Calculated properties

With PBE, we obtain for Na2MnCl4 [Pbam] (spins alternating (010) planes) a largest local spin magnetic moment μ_spin of 4.357 Bohr magnetons and a ΔE vs. FM start of -1.31 meV per Mn atom.
With optB88-vdW, we obtain for Ge2SeCTe5 [P3m1] (remark: doubtful: it includes the strain energy of another functional's geometry) an enthalpy of formation of 0.45 eV per atom.
Calculations on Au7Cu [C2/m] (under biaxial strain of +3% in the (100) plane) with EAM (force field) yield an atomic volume of 16.4 A^3/atom.
Calculations on ordered AlAs0.5Sb0.5 [R3m] with PET-OMat-S+D3(BJ) (machine-learned potential) yield a lowest optical phonon frequency at Γ (imaginary shown as negative) of 52.97 cm⁻¹.
Calculations on Ge5C [P2/m] with PBEsol yield a ⟨d_NN⟩ (C site, 4-fold coordination) of 2.113 Å.
Calculations on ordered Sn0.5Si0.5C [P3m1] with RPBE yield a calculated smallest valence-to-conduction band gap at the same k-point of 1.828 eV.
Calculations on NiCuZn2 [Pmmm] (under biaxial strain of +1.2% in the (010) plane) with PBE yield an atomic volume of 12.6 A^3/atom.
With PBE, we obtain for PbSiGe2 [P3m1] a calculated density of 5.790 g/cm³, an avg. NN distance r_NN of 2.532 Å, a cell parameter a of 4.232 Å, a c-axis lattice parameter of 14.07 Å and a ⟨d_NN⟩ (Pb site, 4-fold coordination) of 2.690 Å.
With GW (G0W0@PBE), we obtain for Li6O2ClI [P4/mmm] a calculated bandgap of 6.09 eV.
With HSE06@PBE, we obtain for an atomically thin sheet of LaOBiS2 a calculated smallest valence-to-conduction band gap at the same k-point of 1.306 eV.
With PBE, we obtain for PtPdSi2 [Pmn21] (+1.6% uniaxial deformation along [100]) a density of states within about 0.2 eV of the Fermi energy of 0.226 states/eV per atom.
Calculations on tetragonal germanium disulfide [I-42d] with LDA yield a static ε_r of 10.0.
With PBEsol, we obtain for WSiC2 [P-4m2] a Debye temperature from elastic constants of 427.1 K.
Calculations on an atomically thin sheet of In2Ga2Se3Te (biaxial strain ε_∥ = +1.5%) with MACE-MPA-0+D3(BJ) (machine-learned potential) yield a total energy per atom referenced to zero strain of 3.456 meV/atom and an avg. in-plane σ_2D (tension > 0) of 1.045 N/m.
With LDA, we obtain for Sr2TiIrO6 [P4/mmm] (remark: doubtful: it includes the strain energy of another functional's geometry) an enthalpy of formation of -2.77 eV per atom.
Calculations on Fe2CoPt [Amm2] (+3% uniaxial deformation along [001]) with EAM (force field) yield a total energy per atom referenced to zero strain of 1.089 meV/atom and a uniaxial stress σ (positive in tension) of -2.219 GPa.
Calculations on AgCuSn2 [P3m1] with PBE+D3 yield a density of states within about 0.2 eV of the Fermi energy of 0.431 states/eV per atom.
Calculations on MnFePt6 [P4/mmm] with revTPSS yield a spin polarisation of the electronic states near the Fermi level of 1.94 % and a largest local spin magnetic moment μ_spin of 3.837 Bohr magnetons.
Calculations on PbCdSnTe4 [R3m] (-1.5% uniaxial deformation along [0001]) with rev-vdW-DF2 yield a density of states within about 0.2 eV of the Fermi energy of 0.583 states/eV per atom.
With HSE06@PBE, we obtain for Cs3AuSe [P63/mmc] a calculated bandgap of 2.59 eV.
With HSE03, we obtain for PVO4 [Cmmm] a net magnetic moment μ of 0.00 μB per atom.
With LAK, we obtain for HfSnO4 [P-4m2] (remark: doubtful: it includes the strain energy of another functional's geometry) an enthalpy of formation of -2.87 eV per atom.
Calculations on Nb2CSi [Pmmn] (P = 12 GPa) with r2SCAN yield a distance from C to its farthest first-shell neighbor of 2.356 Å and a ΔV/V_0 of -5.508 %.
With PBE+D3(BJ), we obtain for tungsten disulfide [P63/mmc] (under biaxial strain of -2% in the (0001) plane) an atomic volume of 16.9 A^3/atom. In experiments on unstrained WS2 (P63/mmc), the volume is 17.68 Å³/atom (diffraction).
With r2SCAN+D3(BJ), we obtain for CaOs4Sb12 skutterudite an enthalpy of formation of -0.18 eV per atom.
With MACE-MPA-0 (machine-learned potential), we obtain for Ti3Ni3GeSi2 [P-6] an enthalpy of formation of -0.75 eV per atom.
Calculations on ordered Mg0.5Zn0.5O [P3m1] with rSCAN yield a calculated smallest valence-to-conduction band gap at the same k-point of 1.976 eV. Experiment gives Mg0.5Zn0.5O (alloy, P63mc) a band gap of 4.5 eV (film).
Calculations on Sr2CuO4 [I4/mmm] with PBEsol (remark: doubtful) yield a density of states within about 0.2 eV of the Fermi energy of 0.338 states/eV per atom.
With PBE, we obtain for rock-salt SrO [Fm-3m] a calculated smallest valence-to-conduction band gap at the same k-point of 3.394 eV. In experiments on SrO (Fm-3m), the smallest direct gap is 5.79 eV (NaCl type, single crystal, 2 K, direct gap at X point).
With LDA, we obtain for ordered ZnSe0.5Te0.5 [P3m1] a harmonic mean of the directional hole effective masses of 0.200 m_0, a modulus of rigidity (Hill average) of 27.54 GPa, an E_VRH of 71.86 GPa, a C11 of 100.1 GPa and a C12 of 45.46 GPa.
Calculations on PbTaSbO6 [F-43m] with PBE yield an enthalpy of formation of -1.82 eV per atom.
Calculations on InAl2N3 [Cmc21] with PBEsol yield an electron band mass of 0.23 m_0.